Simulation summary

wurtzite ZnTe by GGA-PBEsol -> G_Hill 23.97 GPa, polycrystalline Young's modulus (Hill) 62.12 GPa, elastic modulus C11 85.04 GPa, elastic modulus C12 37.54 GPa, elastic modulus C13 27.46 GPa [experiment: ZnTe (F-43m): shear modulus 23.5 GPa; ZnTe (zincblende, F-43m): Young's modulus 64 GPa (isotropic polycrystal average)]
Na3NbO8 (I-42m) by HSE06@PBE -> calculated E_gap 5.12 eV
ordered TaMoS2.5Se1.5 (Pm) by PBE+D3(BJ) (remark: doubtful) -> density of states N(E) averaged over approximately E_F ± 0.4 eV 0.462 states/eV per atom
double perovskite OsLiBa2O6 by TPSS -> density of states N(E) averaged over approximately E_F ± 0.2 eV 0.428 states/eV per atom, spin polarization near E_F 78.87 %, maximum site-projected spin moment 0.410 Bohr magnetons
Sc3InO6 (Cm) by GGA-PBE -> mass density 4.520 g/cc, mean nearest-neighbour distance 2.060 Å, a 12.03 Å, length of lattice vector b 3.213 Å, unit-cell parameter c 6.860 Å, cell angle beta (conventional cell) 106.7 deg
CsCl-type RbBr, uniaxial strain ∥ [110]: +0.75% by r2SCANh -> calculated smallest valence-to-conduction band gap at the same k-point 5.754 eV [experiment: unstrained RbBr (rocksalt, Fm-3m): band gap 7.4 eV]
zinc-blende GaP (F-43m), +2.4% biaxial strain in the (001) plane, other dimensions held by GW (G0W0 from PBE) -> calculated smallest valence-to-conduction band gap at the same k-point 1.815 eV [experiment: unstrained GaP (zincblende, F-43m): smallest direct gap 2.78 eV (300 K, at zone centre)]
CuAu-ordered Ga2PAs (P-4m2), -1.6% biaxial strain in the (001) plane by MACE-MPA-0 (machine-learned potential) -> strain energy 4.242 meV per atom, ⟨σ_∥⟩ (tension positive) -1.909 GPa
InScCdO4 (R3m), uniaxial strain ∥ [0001]: -1.5% by GGA-PBE -> strain energy 1.725 meV per atom, uniaxial stress (tension positive) -2.546 GPa
ordered W0.5Mo0.5O3 (Imma) by PET-OMAD-S (machine-learned potential) -> atomic volume 13.9 Å3/atom
Ru2CrLi (Fm-3m) by r2SCAN meta-GGA -> lowest zone-centre optic mode frequency (negative when imaginary) 110.5 1/cm
AlGaNAs (R3m) by MACE-MPA-0 (machine-learned potential) -> atomic volume 16.8 Å3/atom
TiSiO4 (R-3m) by rigid-ion Morse (force field) -> atomic volume 20.0 Å3/atom
ordered Cs0.5Rb0.5F (R-3m) by HSE06@PBE -> calculated smallest valence-to-conduction band gap at the same k-point 7.594 eV
magnesite (MgCO3), uniaxial strain ∥ [11-20]: +1.2% by GGA-PBE -> atomic volume 9.7 Å3/atom [experiment: unstrained MgCO3 (R-3c): volume 9.31 Å³/atom (diffraction)]
NiCoGeSi (P21), (001) biaxial strain, ε_∥ = +2%, ε_⊥ = 0 by GGA-PBEsol -> mean nearest-neighbour distance 2.354 Å, minimum first-shell coordination distance d_min of Co 2.313 Å, largest Co–ligand distance in the first coordination shell 2.855 Å